* M'-LuTaO4 in P2/c, (100)-plane biaxial strain: +2%: mBJ directional harmonic mean hole mass ⟨1/mh*⟩⁻¹ 2.401 m_0
* TiNb3SSe7 in Pm: r²SCAN+D3(BJ) average volume per atom 22.0 A^3/atom
* ordered W0.5Mo0.5Se0.75Te1.25 in Cm, P = 8 GPa: GW (G₀W₀@r²SCAN) calculated energy gap 0.71 eV
* Mo3Ga2 in P4/mbm, at the lattice parameters of Mo3Al2: LAK power reflection coefficient at 589 nm 45.84 %, real part of the complex refractive index at 589 nm 3.362, imaginary refractive index (589 nm) 2.409, real part of the complex refractive index at 193 nm 1.423, imaginary refractive index (193 nm) 1.749
* ordered Hg0.5Cd0.5Se0.5Te0.5 in Fmm2: SOGGA E_form -0.27 eV per atom
* Sr2ScIn3O8 in R-3m, at the lattice parameters of Sr2In3GaO8: DD-r²SCANH calculated minimum direct band gap 4.883 eV
* Ti2S3 in R-3, uniaxial [11-20] strain of -1.5%: DFT (r2SCAN) mean ε_trans 0.345 %
* Zr3GeO8 in I-42m, +1.6% uniaxial strain along [001], other dimensions held: DFT (PBEsol) ΔE vs. the undeformed cell 2.612 meV per atom, axial stress under uniaxial loading (tensile positive) 5.077 GPa
* Ce2PdIn8 in P4/mmm, P = 4 GPa: DFT (r2SCAN) density of states within about 0.4 eV of the Fermi energy 0.629 states/eV per atom, spin polarization near EF 36.61 %, highest spin magnetic moment among all atomic sites 0.856 μB
* Al2SbBi in P-4m2, at the lattice parameters of Ga2SbBi: PET-OMAD-S (machine-learned potential) incompressibility 51 GPa
* SrPbHf2O6 in Imm2: DFT (PBEsol) average volume per atom 13.6 A^3/atom
* CsICl6 in R-3: DFT (LDA) E_form -0.96 eV per atom
* Au2AsPO8 in P-4: vdW-DF-cx calculated minimum direct band gap 1.782 eV
* WP2 in Cmc2_1, +2.4% shear deformation between [100] and [001]: DFT (r2SCAN) calculated energy gap 0.00 eV [experiment: unstrained WP2 (Cmc21): band gap 0 eV (a metal, no gap)]
* Nb2Co8NiGa in P3m1: DFT (r2SCAN) density of states within about 0.4 eV of the Fermi energy 1.037 states/eV per atom, spin polarization near EF -40.43 %, highest spin magnetic moment among all atomic sites 1.844 μB
* C2H6Hg2O6S2 in C2/c: r²SCAN+D3(BJ) (remark: without LO-TO splitting) maximum zone-center phonon frequency (no LO-TO splitting) 3178 cm^-1
* MgCdZnSe3 in P6_3mc, P = 6 GPa: PET-OMat-S (machine-learned potential) average volume per atom 24.2 A^3/atom
* Ta2WMo6 in C2/m, +2% strain along [001], no Poisson relaxation: MACE-MPA-0 (machine-learned potential) ΔE vs. the undeformed cell 9.497 meV per atom, axial stress under uniaxial loading (tensile positive) 9.099 GPa
* In5N3As2 in C2: DFT (PBEsol) frequency of the lowest Γ-point optical mode (negative values denote imaginary frequencies) 69.41 cm^-1
* CaPdS2O in Cmcm, at the lattice parameters of SrPdS2O: DFT (PBEsol) density of states within about 0.2 eV of the Fermi energy 0.474 states/eV per atom
* ordered Ge0.5Si0.5O2 in F-43m: DFT (PBEsol) frequency of the lowest Γ-point optical mode (negative values denote imaginary frequencies) -126.3 cm^-1
* SnC in P-4m2: MS-B86bl E_form 1.18 eV per atom
* MgCd3Ti4Bi4 in Amm2: DFT (r2SCAN) (remark: doubtful) density of states within about 0.4 eV of the Fermi energy 0.558 states/eV per atom
* Ru3Co2NiAl2 in P4/mmm: PET-OMat-S (machine-learned potential) elastic stiffness coefficient c44 147.0 GPa, Poisson's ratio (Voigt–Reuss–Hill average) 0.322, longitudinal wave speed cL in a polycrystal 5.879 km s⁻¹, polycrystalline transverse sound velocity 3.014 km s⁻¹, elastic Debye temperature θD 432.0 K
* ordered Zn0.6Hg0.4S0.2Te0.8 in R3m: Stillinger-Weber (force field) incompressibility 52 GPa
* CoB2O4 in C2/c, magnetic ordering: 90° spiral: DFT (PBEsol) average nearest-neighbour interatomic distance 1.543 Å
* RuIrCo in P3m1: DFT (PBEsol) unit-cell parameter a 2.665 Å, unit-cell parameter c 12.43 Å, mass per unit volume 15.30 g cm⁻³, average nearest-neighbour interatomic distance 2.556 Å, shortest Ru–neighbor distance in the first coordination shell 2.524 Å, longest Ru bond length in the first coordination shell 2.670 Å
* cubic SrVO3 in Pm-3m: rSCAN density of states within about 0.2 eV of the Fermi energy 0.300 states/eV per atom, spin polarization near EF 83.22 %
* laitakarite (Bi4Se3): vdW-DF average volume per atom 34.2 A^3/atom [experiment: volume 30.08 Å³/atom (diffraction)]
* Sr4Sc2C in I41/amd: MS-PBEl (remark: doubtful: a missing or small moment may come from starting with too little spin, or none) density of states within about 0.4 eV of the Fermi energy 1.899 states/eV per atom
* Mg4RhPd2Ag in R-3m, (0001)-plane biaxial strain: +2%: vdW-DF-C09 density of states within about 0.2 eV of the Fermi energy 0.416 states/eV per atom
* CaCd in Pnma: rVV10 density of states within about 0.2 eV of the Fermi energy 0.860 states/eV per atom